First-principles data

Si$_2$GeSn [Pmm2] (+4.5% (001) biaxial strain) was studied in r2SCAN, where its theoretical minimum direct band gap equals 0.407 eV.
PbRhF$_6$ [R-3m] was studied in AM05 (remark: doubtful: the smearing may have much effect on the result), where its spin polarisation of the electronic states near the Fermi level equals -78.80 % and its largest on-site spin moment equals 0.537 μ_B.
Within optB88-vdW, PdHF$_6$ [C2/m] (-0.75% (001) biaxial strain) is found to have a strain energy of 0.274 meV atom⁻¹ and an average in-plane normal stress (+ tensile, − compressive) of -0.413 GPa.
FePt2Ag [P4/mmm] was studied in N12, where its orbital magnetic moment of the most magnetic element equals 0.057 μ_B.
NiPt$_6$In [P4/mmm] (+2% (100) biaxial strain) was studied in r²SCAN+rVV10, where its near-Fermi-level density of states (DOS, window half-width ≈ 0.2 eV) equals 1.267 states/eV per atom.
Within r2SCAN, HgAt$_2$ [I-42d] is found to have a theoretical VBM–CBM gap of 1.1 eV.
Within PET-OMat-S (machine-learned potential), Sc$_4$PtAu$_2$Ga [R-3m] is found to have a C$_{44}$ of 29.87 GPa, a Voigt-Reuss-Hill Poisson ratio ν$_{VRH}$ of 0.351, a longitudinal wave velocity of the polycrystalline aggregate of 4.011 km s⁻¹, a polycrystalline shear wave velocity of 1.924 km s⁻¹ and a Debye temperature from elastic wave velocities of 240.5 K.
Within r2SCAN, Ti5Mo4 [P-3m1] (+1.2% biaxial strain in the (10-10) plane) is found to have a near-Fermi-level density of states (DOS, window half-width ≈ 0.2 eV) of 1.123 states/eV per atom, a strain energy of 3.225 meV atom⁻¹ and an average in-plane normal stress (+ tensile, − compressive) of 2.302 GPa.
In the lab, RuB2 (Pmmn) shows a = 2.865 Å (neutron powder diffraction, on the paper's own axes) and a density of 7.567 g/cm³ (X-ray). orthorhombic ruthenium diboride was studied in r2SCAN, where its a-axis lattice constant equals 2.873 angstrom, its b lattice parameter equals 4.645 angstrom, its cell parameter along the c axis equals 4.038 angstrom, its ρ$_{calc}$ equals 7.562 g/cm^3 and its mean nearest-neighbour (NN) spacing equals 1.935 angstrom.
SmIrAl6 [P4/mmm] was studied in PBEsol+SOC (remark: not the ground state), where its net magnetization equals 0.7 μB per atom.
When unstrained CaC4O4 (SrADC type, tetragonal, I41/amd) is measured, a = 6.878, c = 10.201 Å (300 K, X-ray diffraction). Within HSE06, calcium squarate (CaC$_4$O$_4$) [I4$_1$/amd] (ε_[100] = +0.8%, uniaxial) is found to have a cell parameter along the c axis of 10.23 angstrom, a ρ$_{calc}$ of 2.037 g/cm^3, a mean nearest-neighbour (NN) spacing of 1.367 angstrom, a min. C–1NN distance of 1.203 angstrom, a longest C bond length in the first coordination shell of 1.255 angstrom and a mean transverse normal strain of -0.091 %.
A 2D slab of TaSSe (uniaxially strained by +3% along a shortest lattice vector, transverse dimensions unchanged) was studied in r2SCAN, where its mean nearest-neighbour (NN) spacing equals 2.513 angstrom, its thickness d from the bottommost to the topmost atom equals 3.173 angstrom, its min. Se–1NN distance equals 2.601 angstrom and its longest Se bond length in the first coordination shell equals 2.625 angstrom.
Within r2SCAN, PbHg$_2$SSe$_2$ [Cmc2$_1$] is found to have a lowest zone-center optical phonon frequency (negative if imaginary) of 13.75 cm-1.
Within PET-OMat-S (machine-learned potential), NiAl$_4$ [I4/m] (-1.2% (001) biaxial strain) is found to have a cell volume per atom of 14 A^3/atom.
Within PBEsol, Ti$_3$WCu$_3$ [R3m] is found to have a near-Fermi-level density of states (DOS, window half-width ≈ 0.2 eV) of 0.965 states/eV per atom.
Within PBEsol, Pb$_2$Hf$_2$ZrO$_8$ [C2/m] (at 20 GPa) (remark: doubtful) is found to have a m$_e$* of 1.08 m_e.